DFT results

[r²SCAN+SOC] Rh₃GeBi₂ (100) (Cmc2₁, orthorhombic), 5.8 Å slab: near-Fermi-level density of states (DOS, window half-width ≈ 0.2 eV) = 0.686 states/eV per atom
[HISS] Zr₂RuZn (110) (P4/mmm, tetragonal), 9.2 Å slab: calculated energy gap = 0.00 eV
[BEEF-vdW] ZrIrCuAl (F4̄3m, cubic), neutral Zr vacancy (V_Zr), vs. pure elements, 32 atoms/cell (remark: doubtful: it includes the strain energy of another functional's geometry): formation enthalpy = 0.94 eV
[MS-PBEl] TaNiSi (101̄1) (R3̄m, rhombohedral), 13.2 Å slab: near-Fermi-level density of states (DOS, window half-width ≈ 0.2 eV) = 0.718 states/eV per atom
[r2SCAN] Pd₃In₂Sb (Cmcm, orthorhombic): lattice parameter a = 12.18 Å, unit-cell parameter b = 7.116 Å, lattice parameter c = 5.599 Å, calculated density = 9.177 g/cm3, average nearest-neighbor distance = 2.713 Å, shortest interatomic distance = 2.676 Å
[r2SCAN] Li₂SrSe₂ (112̄0) (P3̄m1, trigonal), 12.9 Å slab: IP = 5.00 eV
[vdW-DF3-opt2] ordered V₂Ge₀.₅Si₀.₅N (P6̄m2, hexagonal): near-Fermi-level density of states (DOS, window half-width ≈ 0.2 eV) = 0.841 states/eV per atom
[HSE06] CsRbCd2P2 (P-3m1): conduction-band effective mass = 0.10 mₑ
[r2SCAN] ordered Sr₀.₅Ca₀.₅Ga₂O₄ (Imm2, orthorhombic), neutral antisite Sr on the Ga sublattice (Sr_Ga), 28-atom supercell: calculated widest gap in the density of states around EF = 3.325 eV, calculated HOMO-LUMO gap = 0.191 eV
[PBEsol] Tb4PtGa12 (Im-3m): lattice parameter a = 8.485 Å; vs experiment: a = 8.585 Å
[HSE06] ordered Hg₀.₅Zn₀.₅Se (110) (I4̄2d, tetragonal), 6.3 Å slab: electron affinity = 4.00 eV
[M06-SX] ZnCd₅Se₃Te₂S (Pm, monoclinic) (remark: doubtful: it includes the strain energy of another functional's geometry): ΔH_mix relative to ZnCd₅Se₃Te₃ (Pm) and ZnCd₅Se₃S₃ (Pm) = 4.591 meV per atom
[r2SCAN] Yb₁₆AlPt₁₅Bi₁₆ (I4̄3m, cubic) (remark: doubtful: two programs disagree under PBEsol): near-Fermi-level density of states (DOS, window half-width ≈ 0.4 eV) = 5.376 states/eV per atom
[PET-OMat-S (machine-learned potential)] MgTi4Rh5 (P4/mmm), (110) surface, 6.6 Å film: surface energy = 1.59 J/m²
[r2SCAN] HfPd₁₂In₃ (P4/mmm, tetragonal): near-Fermi-level density of states (DOS, window half-width ≈ 0.4 eV) = 0.596 states/eV per atom
[PBEsol] Sc₆Sn₂N (Fm3̄m, cubic) (remark: without LO-TO splitting): highest Γ-point phonon frequency = 473 cm⁻¹
[HSE06+D3(BJ)] ZrWMo₂S₈ (P6̄m2, hexagonal), S-site N (N_S) (site 1 of 4), 1/24 substitution (remark: doubtful: the cells may differ in a second way, such as a distortion that only some of them made, so their differences needn't come from the stated change): near-Fermi-level density of states (DOS, window half-width ≈ 0.4 eV) = 0.082 states/eV per atom
[PBEsol] ordered ScTe₀.₅Se₀.₅ (112̄0) (P6̄m2, hexagonal), 9.7 Å slab: near-Fermi-level density of states (DOS, window half-width ≈ 0.2 eV) = 0.816 states/eV per atom
[HSE06] Ti2AgAl3 (Cmmm), (010) surface, 6.2 Å film: work function φ = 4.26 eV
[EAM (force field)] Fe2Pd3Ni (C2/m): isotropic shear modulus μ (Hill approximation) = 51.27 GPa, Young's modulus E in the Hill approximation = 140.0 GPa, Voigt-Reuss-Hill Poisson ratio ν_VRH = 0.365, vL (polycrystal) = 4.860 km/s, shear sound speed (polycrystalline) = 2.242 km/s, Debye temperature from elastic constants = 317.5 K
[HSEsol+SOC] LaYBi (001) (I4/mmm, tetragonal), 8.9 Å slab: work function φ = 2.64 eV
[r²SCAN-L] Ca₃PClIBr (Pmmm, orthorhombic) (remark: doubtful: the cell and its end members may not have kept one structure): ΔH_mix relative to Ca₃PClBr₂ (P4/mmm) and Ca₃PClI₂ (P4/mmm) = 3.950 meV per atom
[PBEsol] Mn₂Fe₃Co₂, (110) thin film, ~11 Å thick, indexed on the ordered crystal's axes: work function φ = 4.77 eV
[r²SCAN+rVV10] LaCrS₃ (010) (Pnma, orthorhombic), 7.5 Å slab (remark: doubtful: it includes the strain energy of another functional's geometry): surface energy = 1.10 J/m²